## Na₂AuCoO₄ (Pm)
DFT-LDA results
highest spin magnetic moment among all atomic sites: 1.474 μ_B

## Rb₂NbMnF₆ (Fm-3m)
r2SCAN meta-GGA results
highest spin magnetic moment among all atomic sites: 4.383 μ_B

## VInO₃ (R-3)
AM05 results
highest spin magnetic moment among all atomic sites: 1.798 μ_B

## NiWO4 (P2/c), +3% biaxial strain in the (100) plane, other dimensions held
vdW-DF2 results
remark: not the ground state
highest spin magnetic moment among all atomic sites: 1.589 μ_B
energy relative to the unstrained structure: 20.05 meV/atom
mean in-plane normal stress in the tension-positive convention: 9.014 GPa
experimental value: unstrained NiWO4 (P2/c): ordered moment = 2.25 μB (single crystal, for Ni, single-crystal neutron diffraction)

## Pb2Fe2OS2F2 (I4/mmm)
r2SCAN meta-GGA results
highest spin magnetic moment among all atomic sites: 3.415 μ_B

## MoF₃ (R-3c)
HSE06 hybrid DFT results
remark: not the ground state
highest spin magnetic moment among all atomic sites: 2.030 μ_B
experimental value: ordered moment = 3 μB (distorted ReO3 type, for Mo)

## NiRhF₆ (R-3), ε_biax = +1.2% in the (0001) plane
r2SCAN meta-GGA results
highest spin magnetic moment among all atomic sites: 1.804 μ_B
energy relative to the unstrained structure: 0.544 meV/atom
mean in-plane normal stress in the tension-positive convention: 0.615 GPa

## Cr2InGaO6 (Pm)
N12-SX results
highest spin magnetic moment among all atomic sites: 2.794 μ_B

## FeGa2S4 (P-42m), on the lattice of FeGa2Se4
SCAN+rVV10 results
highest spin magnetic moment among all atomic sites: 3.455 μ_B

## CuGeF₆ (P-1)
r2SCAN meta-GGA results
highest spin magnetic moment among all atomic sites: 0.819 μ_B

## spinel MgV2O4 (Fd-3m), +3% biaxial strain in the (001) plane
HSE06 hybrid DFT results
remark: not the ground state
highest spin magnetic moment among all atomic sites: 1.866 μ_B
experimental value: MgV2O4 (Fd-3m): ordered moment = 0.47 μB (for V, the component along c, at a low temperature, by neutron diffraction, on a single crystal)

## GdTaO₄ (P2/c)
r2SCAN meta-GGA results
highest spin magnetic moment among all atomic sites: 6.929 μ_B

## Mn₃Ge₄S₃Se₄ (R3m)
HSE06 hybrid DFT results
remark: not the ground state
highest spin magnetic moment among all atomic sites: 4.622 μ_B

## Cu2NiSiO4 (P2/m), +1.6% uniaxial strain along [001], other dimensions held
r2SCAN meta-GGA results
highest spin magnetic moment among all atomic sites: 1.638 μ_B
energy relative to the unstrained structure: 3.921 meV/atom
stress along the uniaxial loading direction (positive for tension): 7.708 GPa

## AuCrO₂ (P6₃/mmc)
HSE06 hybrid DFT results
remark: not the ground state
highest spin magnetic moment among all atomic sites: 2.645 μ_B

## SmYO₂Br₂ (Imma), ε_biax = -1% in the (001) plane
HSE06+D3(BJ) results
highest spin magnetic moment among all atomic sites: 4.905 μ_B